Calculated properties

compound	space group	case	theory	remark	result	lab value
ordered Sr₀.₂₅Ca₀.₇₅O(010) surface	C2/m	3.4 Å film	HSE06@PBE	-	theoretical smallest valence-to-conduction band gap at the same k-point 3.576 eV	-
HfSiC₂(11-20) surface	R3m	8.2 Å film	PBEsol	-	VBM depth below vacuum 3.8 eV	-
GaS	R-3m	sheet, 2 layers	PBE+D3(BJ)	-	electron affinity (EA) 3.8 eV	-
AuCuSn₂	-	(10-10) thin film, about 8 Å thick, with In for the outermost Sn	PBE+D3	-	near-Fermi-level density of states (DOS, window half-width ≈ 0.2 eV) 0.363 states/eV per atom	-
MgBe₃O₄	Cm	-	PBE	doubtful	harmonic average of the effective mass of holes over crystal directions 1.570 m₀	-
ordered Cs₀.₇₅Rb₀.₂₅Cl	Cmmm	neutral chlorine self-interstitial (Clᵢ), 32-atom cell	PBE	-	maximum host-atom displacement Δr_max 1.968 Å	-
TaV2W3	Cmmm	-	PET-OMat-S (machine-learned potential)	-	lowest optical phonon frequency at Γ (imaginary shown as negative) 57.26 cm-1	-
In₃AsSb₂	Cmc2₁	-	PBE	-	theoretical electronic band gap 0.0 eV	-
NbMo₂ReS₈	Pm	-	rev-vdW-DF2	-	harmonic average of the effective mass of holes over crystal directions 0.804 m₀	-
TiCrO₄	Cmmm	-	PBEsol	-	volume per atom 10 Å³/atom	-
Ni₂Cu₃(001) surface	C2/m	12.0 Å film	PBE	-	specific surface energy 2.3 J/m^2	-
ordered K₁.₅Na₁.₅SbO₄	P2	-	PW91	doubtful: it includes the strain energy of another functional's geometry	E_f -1.6 eV atom⁻¹	-
Tl₂VCS	P-6m2	-	PW91	doubtful	maximum local spin moment 0.932 Bohr magnetons	-
ordered InP₀.₅As₀.₅(11-20) surface	R3m	10.7 Å film	PBE	-	electron affinity (EA) 4.2 eV	-
ordered Hf₀.₅Zr₀.₅O₂(110) surface	I4₁/a	7.1 Å film	PBE	doubtful: it includes the strain energy of another functional's geometry	specific surface energy 1.0 J/m^2	-
SnSi₅(010) surface	Imm2	5.9 Å film, hydrogen-capped	PBEsol	-	excess energy per unit surface area vs. the bulk and free H₂ molecules 0.180 J/m^2	-
ScTaFeCo	P4mm	-	r2SCAN	-	near-Fermi-level density of states (DOS, window half-width ≈ 0.4 eV) 0.521 states/eV per atom; spin polarisation near the Fermi level 45.17 %; maximum local spin moment 1.248 Bohr magnetons	-
HfZrSe2Te2	Pm	-	PBEsol	-	near-Fermi-level density of states (DOS, window half-width ≈ 0.2 eV) 0.227 states/eV per atom	-
LiInO₂(100) surface	I4₁/amd	8.7 Å film	PBEsol	-	electron affinity (EA) 3.6 eV	-
Hf₂SnPbSi₄O₁₆	Imm2	-	PBE	-	crystal density 6.960 g/cm3; average nearest-neighbour interatomic distance 1.850 Å; cell length a 6.437 Å; b lattice parameter 6.444 Å; c lattice constant 12.09 Å; mean nearest-neighbour (NN) distance of tin for a coordination number of 6 2.080 Å	-
La₂GeBr₂	R-3m	nanosheet, 3 layers	r2SCAN+rVV10	-	electron affinity (EA) 4.3 eV	-
ordered Hf₀.₅Ti₀.₅O₂(100) surface	I-4m2	5.8 Å film	PBEsol	-	VBM depth below vacuum 6.6 eV	-
TaNbN	P3m1	neutral carbon interstitial (Cᵢ), 27-atom cell, from the pure elements	PBE	doubtful: it includes the strain energy of another functional's geometry	energy of formation 0.1 eV	-
ordered SnS₁.₅Se₀.₅	Pmc2₁	phosphorus-for-selenium substitution (P_Se), 1 in 4	PBE+D3(BJ)	doubtful	energy of substitution 1.9 eV	-
TaC	-	(001) thin film, about 9 Å thick, with Zr for the outermost Ta	LDA	-	vacuum work function 3.5 eV	-
NiAs-type NiS	-	gold-for-nickel substitution (Au_Ni), 8.33% Au	PBE	-	near-Fermi-level density of states (DOS, window half-width ≈ 0.4 eV) 0.706 states/eV per atom	-
Sb2Se3	Pnma	sheet, 2 layers	LDA	-	theoretical smallest valence-to-conduction band gap at the same k-point 0.782 eV	bulk Sb2Se3 (orthorhombic, Pnma): smallest direct gap 1.17 eV (298 K)
HfSnSe₄	P2/m	nanosheet, 1 layer	rev-vdW-DF2	-	vacuum work function 6.0 eV	-
Sn₂SbS₂I₃	Cmc2₁	nanosheet, 1 layer	rev-vdW-DF2	-	electron affinity (EA) 4.5 eV	-
3R-MoS2	R3m	-	MACE-MPA-0+D3(BJ) (machine-learned potential)	-	volume per atom 18 Å³/atom	volume 17.68 Å³/atom (diffraction)
SiO₂	-	(110) thin film, about 9 Å thick	PBEsol	-	VBM depth below vacuum 7.7 eV	-
MnFePd₃Ni₃	Pmmm	lithium-for-palladium substitution (Li_Pd) (next to 4 Mn, 4 Ni and 4 Pd), 16.7% Li	r2SCAN	-	cell length a 3.735 Å; b lattice parameter 3.699 Å; c lattice constant 7.371 Å; average nearest-neighbor distance at the 12-coordinate dopant site 2.668 Å; relative change in mean atomic volume -1.258 %	-